Computed values

half-Heusler GeIrTa, biaxially strained by +2% in the (110) plane, cell otherwise fixed by rSCAN => computed band gap 1.13 eV; vs experiment: unstrained GeIrTa (cubic half-Heusler (LiAlSi-type), F-43m): band gap = 1.64 eV (ceramic, 300 K, UV-vis diffuse reflectance)
tetragonal Nb$_{2}$Ni (space group I4/mcm) by SevenNet-0 (machine-learned potential) => formation energy -0.20 eV per atom
rhombohedral Ge$_{3}$N$_{8}$Zr$_{3}$ (space group R$\bar{3}$m) by PET-MAD-S 1.6 (machine-learned potential) => shear modulus (Hill average) 79.60 GPa, Young's modulus (Hill average) 212.2 GPa, elastic constant C11 323.6 GPa, elastic constant C12 161.3 GPa, elastic constant C13 135.4 GPa, elastic constant C33 393.8 GPa
hexagonal N$_{4}$Ta$_{3}$W (space group P$\bar{6}$m2) by SCAN => density of states within about 0.4 eV of the Fermi level 0.293 states/eV per atom
cubic Co$_{4}$MgSc (space group F$\bar{4}$3m) by DFT (LDA) (remark: doubtful: it includes the strain energy of another functional's geometry) => formation energy -0.21 eV per atom
tetragonal O$_{8}$Pb$_{4}$SiSn$_{2}$ (space group I$\bar{4}$m2) by r2SCAN+rVV10 => volume 19.0 Å³ per atom
W3MoC4 (space group Amm2) by BEEF-vdW => volume 10.5 Å³ per atom
trigonal disodium hexafluorotitanate (space group P$\bar{3}$1m) by DFT-r2SCAN => lattice constant a 5.353 Å, lattice constant c 4.619 Å, density 3.011 g/cm³, mean distance to the nearest neighbour 1.967 Å; vs experiment: Na2TiF6 (hexagonal, P-3m1): density = 2.78 g/cm³
magnesium metagermanate ilmenite by DFT-PBEsol => formation energy -2.27 eV per atom; vs experiment: MgGeO3 (phase not stated): formation enthalpy = -1208.3 kJ/mol (298 K)
tetragonal Al$_{3}$Co$_{2}$Ni (space group P4/mmm) by PET-OMat-S (machine-learned potential) => formation energy -0.61 eV per atom
tetragonal B$_{2}$Ru$_{2}$Zn (space group P4/mbm) by DFT-HSE06 => density of states within about 0.2 eV of the Fermi level 0.229 states/eV per atom
IrPd3 (space group Pm-3m) by DFT-PBEsol => bulk modulus 249 GPa